{"compound": "chalcopyrite silver aluminium diselenide", "space_group": "I-42d", "system": "+1% uniaxial strain along [001]", "method": "HSE06", "calculated band gap [eV]": 2.32, "lab value": "unstrained AgAlSe2 (I-42d): band gap 2.55 eV"}
{"compound": "chalcopyrite lithium indium ditelluride", "method": "PBEsol", "volume [Å³ per atom]": 32.4}
{"compound": "Fr2ZrH6", "space_group": "P-3m1", "method": "PET-MAD-S 1.6+D3(BJ) (machine-learned potential)", "remark": "without LO-TO splitting", "top optical phonon [cm⁻¹]": 1547}
{"compound": "trigonal WMo2NbSe8", "space_group": "P3m1", "method": "vdW-DF2", "energy of formation [eV per atom]": -0.58}